DFT results

Cu₂MgCa₂ in Immm by LDA (remark: doubtful: it includes the strain energy of another functional's geometry) => enthalpy of formation -0.11 eV/atom
AlTlAgNaS₄ in I4̄ by GGA-PBEsol => enthalpy of formation -0.65 eV/atom
Ti₃Zr₂Si₄ in P2₁/c by MS-PBEl (remark: doubtful: it includes the strain energy of another functional's geometry) => enthalpy of formation -0.89 eV/atom
In4PAsSb2 in I-42m by LAK (remark: doubtful: it includes the strain energy of another functional's geometry) => enthalpy of formation -0.35 eV/atom
TiCoNi2 in P4/mmm by LAK (remark: doubtful: it includes the strain energy of another functional's geometry) => enthalpy of formation -0.22 eV/atom
Cu₈RhCoPt₄ in P2/m by GGA-PBEsol => enthalpy of formation -0.04 eV/atom
CrCu₂Cs₂Te₄ in C2/m by HSE06 (remark: doubtful: it includes the strain energy of another functional's geometry) => enthalpy of formation -0.64 eV/atom
Zn₂CdMgO₄ in Pm by r²SCAN (remark: doubtful: it includes the strain energy of another functional's geometry) => enthalpy of formation -1.83 eV/atom
VHf₄C₂N₃ in I4mm by r²SCAN => enthalpy of formation -1.51 eV/atom
CuAlSnSe4 in Imma by LDA (remark: doubtful: it includes the strain energy of another functional's geometry) => enthalpy of formation -0.51 eV/atom
Ag₄Sr₂Si₃ in I4̄m2 by GGA-PBEsol => enthalpy of formation -0.29 eV/atom
β-SrSi2 in I41/amd by TM => enthalpy of formation -0.46 eV/atom; vs experimental value: formation enthalpy = -120.9 kJ/mol, or -0.4177 eV/atom (298 K, Knudsen effusion mass spectrometry and weight loss)
RuSrS₃ in Pnma by GGA-PBEsol => enthalpy of formation -0.91 eV/atom
Cu₄SrBa₃O₈ in Cm by PBEsol+D3(BJ) (remark: doubtful: it includes the strain energy of another functional's geometry) => enthalpy of formation -1.78 eV/atom
Bi₄Mg₂CaSrCs₄ in Ama2 by GGA-PBEsol => enthalpy of formation -0.62 eV/atom
In₂Ir in Fm3̄m by r²SCAN => enthalpy of formation -0.29 eV/atom
NbTl₂Br₄I₂ in I4/mmm by PET-OMat-S (machine-learned potential) => enthalpy of formation -0.90 eV/atom
BiSb₂Te₄ in R3̄m by BEEF-vdW => enthalpy of formation -0.09 eV/atom
Zr4WN4 in I4/m by GGA-PBEsol => enthalpy of formation -1.59 eV/atom
TlBiF₆ in R3̄ by AM05 => enthalpy of formation -2.02 eV/atom
PbGa₃Co₄ in R3̄m by GGA-PBEsol => enthalpy of formation -0.05 eV/atom
AuPd5Sn6 in P-3m1 by LDA => enthalpy of formation -0.52 eV/atom
ZnPd₄La in F4̄3m by r²SCAN => enthalpy of formation -0.63 eV/atom
CuIr in Pm3̄m by optB88-vdW => enthalpy of formation 0.29 eV/atom
AlZr₁₂Si₅C₆ in P6̄2m by PET-OMAD-S (machine-learned potential) => enthalpy of formation -0.84 eV/atom
AlIn5N5As in P-6m2 by LDA (remark: doubtful: it includes the strain energy of another functional's geometry) => enthalpy of formation 0.33 eV/atom
AlZnMg₆ in P4/mmm by GGA-PBEsol => enthalpy of formation 0.00 eV/atom
Pt₂Pd₄La₂Si in C2/m by r²SCAN => enthalpy of formation -0.96 eV/atom
LiBGeS₄ in I4̄ by HSE06 => enthalpy of formation -0.67 eV/atom
MnCr6Ga6 in Immm by WC (remark: doubtful: it includes the strain energy of another functional's geometry) => enthalpy of formation 0.08 eV/atom
ordered Zr₀.₅Hf₀.₅Ga₂ in P6/mmm by rev-vdW-DF2 (remark: doubtful: it includes the strain energy of another functional's geometry) => enthalpy of formation -0.42 eV/atom
Bi₂AcLi₂Ag in P3̄m1 by GGA-PBEsol => enthalpy of formation -0.59 eV/atom